First-principles data

We ran DFT-PBEsol on the (11-20) surface plane of As2 Ga4 In1 P3 in R3m (4.0 Å film) and found that its average nearest-neighbor distance is 2.339 Å, its z_max − z_min of the slab's atomic positions is 2.700 Å and its separation of the closest pair of atoms is 2.284 Å.
When the (0 1 0) surface plane of hafnium zirconate (HfZrO4) in P21/c (7.3 Å film) is calculated with DFT-PBEsol, the surface energy is 1.35 J/m².
In the lab, H1 In1 O2 (Pmn21) shows a volume of 9.80 Å³/atom (diffraction). We ran DFT-PBEsol on H1 In1 O2 in Pmn21 and found that its average volume per atom is 9.9 Å³ per atom.
We ran DFT-PBE on the (11-20) surface plane of Cd1 Mg1 Te2 in R3m (7.0 Å film) and found that its calculated Eg (direct) is 1.862 eV.
As measured, the (110) surface of GaAs (F-43m) has a surface energy of 0.86 J/m² (zinc-blende, (110) face). We ran PBE+D3(BJ) on the (1 1 0) surface plane of gallium(III) arsenide (GaAs) (4.0 Å film) (remark: doubtful: it includes the strain energy of another functional's geometry) and found that its surface energy is 0.67 J/m².
We ran DFT-PBE on a substitutional chlorine impurity at the tellurium site in a sheet of copper(II) telluride (CuTe) (12.5% Cl) (remark: doubtful) and found that its WF is 4.58 eV.
When Hf4 S3 Se5 in Cm is calculated with optB88-vdW, the hole eff. mass (directional harmonic avg.) is 0.414 m_0.
We ran MACE-MPA-0 (machine-learned potential) on the (1 0 0) surface plane of Ge2 Lu1 Ni2 in I4/mmm (4.0 Å film) and found that its surface energy is 1.25 J/m².
We ran PET-OMAD-S (machine-learned potential) on Zn6P3I2Br in P31m and found that its transverse elastic wave velocity in the polycrystal is 1.672 km/s and its Debye temperature from elastic wave velocities is 191.7 K.
We ran DFT-PBE on neutral interstitial hydrogen in Li4 Sr1 in P63/mmc (30-atom cell, Li-rich) and found that its formation energy E_f is -0.63 eV.
When the (1 1 0) surface plane of niobium monophosphide (NbP) in I41md (5.8 Å film) is calculated with DFT (LDA), the average nearest-neighbor distance is 2.441 Å, the z_max − z_min of the slab's atomic positions is 4.731 Å and the separation of the closest pair of atoms is 2.353 Å.
Experiment gives Co2B (I4/mcm) an ordered moment of 0.8 μB (tetragonal CuAl2-type, for Co). We ran DFT-PBEsol on Co2B in I4/mcm and found that its density of states within about 0.4 eV of the Fermi energy is 1.061 states/eV per atom, its spin polarization near EF is -50.60 % and its maximum site-projected spin moment is 1.048 Bohr magnetons.
When the (1 1 0) surface plane of Ag2 Al1 Mg1 in Fm-3m (4.6 Å film) is calculated with PET-OMAD-S (machine-learned potential), the surface energy is 0.85 J/m².
When the (10-10) surface of TaAl in R-3m (5.1 Å film) is calculated with DFT-PBE, the average nearest-neighbor distance is 2.721 Å, the z_max − z_min of the slab's atomic positions is 4.239 Å and the separation of the closest pair of atoms is 2.672 Å.
When S3 Se1 Sn2 in P1 is calculated with DFT-PBEsol, the hole eff. mass (directional harmonic avg.) is 0.512 m_0 and the enthalpy of mixing ΔH_mix from the I-42d end members SnS2 and SnSe2 is 1.419 meV/atom.
We ran DFT-PBE on the (0 1 0) surface plane of C4 Hf2 Nb1 Ta1 in C2/m (4.8 Å film) and found that its average nearest-neighbor distance is 2.195 Å, its z_max − z_min of the slab's atomic positions is 3.230 Å and its separation of the closest pair of atoms is 2.150 Å.
We ran SCAN on the (0 1 0) surface plane of In2 N3 Y1 in Immm (9.6 Å film) (remark: doubtful: it includes the strain energy of another functional's geometry) and found that its surface energy is 0.95 J/m².
We ran DFT (r2SCAN) on the (0 1 0) surface plane of Hf1 O4 V1 in Cmmm (6.6 Å film) and found that its CBM depth below vacuum is 5.23 eV.
When Au2In3Sn in R3m is calculated with DFT-PBEsol, the density of states within about 0.2 eV of the Fermi energy is 0.364 states/eV per atom.
When the (1 1 0) surface plane of α-caesium chloride in Pm-3m (8.4 Å film) is calculated with PBE+D4 (remark: doubtful: it includes the strain energy of another functional's geometry), the surface energy is 0.21 J/m².
We ran HSE06@PBE on a nanosheet of Cd2 Cl6 Hg1 in C2/m (2 layers) and found that its CBM depth below vacuum is 4.59 eV.
When a nanosheet of Bi1 Sb1 Se1 Te2 in R3m (2 layers) is calculated with PBE+D3 (remark: doubtful), the CBM depth below vacuum is 4.20 eV.
We ran DFT (LDA) on MgZnF4 in I41md and found that its conduction-band effective mass is 0.48 m_0.
We ran r²SCAN+D3(BJ) on W4S7Se in P3m1 and found that its calculated widest DOS gap near the Fermi level EF is 0.921 eV and its calculated HOMO-LUMO gap is 0.921 eV.
When a nanosheet of Mo1 Nb1 Se4 in Cm (2 layers) is calculated with vdW-DF-cx, the WF is 5.62 eV.
When As1 In5 P4 in Cm is calculated with optB88-vdW, the calculated HOMO-LUMO gap is 0.152 eV.
When a sheet of SnSiS2Se2 in Pm (2 layers) is calculated with revPBE+D3(BJ) (remark: doubtful), the valence band maximum below the vacuum level is 5.36 eV.
As measured, HfO2 (phase not stated) has a band gap of 5.78 eV. We ran DFT (r2SCAN) on o-hafnium dioxide in Pca21 and found that its calculated band gap is 4.94 eV.
When Fe1 Mn1 Ni1 Pt5 in Immm is calculated with DFT-PBEsol, the calculated band gap is 0.00 eV.
When Br6 Mg1 Sn2 in P-31m is calculated with LDA+SOC, the calculated band gap is 1.48 eV.
When a neutral selenium monovacancy (next to 3 W) in Nb1 S2 Se2 W1 in P3m1 (24-atom cell, from the pure elements) is calculated with MACE-MPA-0 (machine-learned potential) (remark: doubtful: it includes the strain energy of another functional's geometry), the formation energy E_f is 2.36 eV.
We ran MS2 on the (11-20) surface plane of As1 In2 P1 in R-3m (3.9 Å film) and found that its WF is 4.63 eV.